How well do first-principles methods describe Cu3Ga2(SeO3)6 (P21/c)?

Volume. Calculations give 13.15 Å³/atom with r²SCAN+U and 13.12 Å³/atom with r2SCAN. Measurements give 13.08 Å³/atom (293 K, diffraction).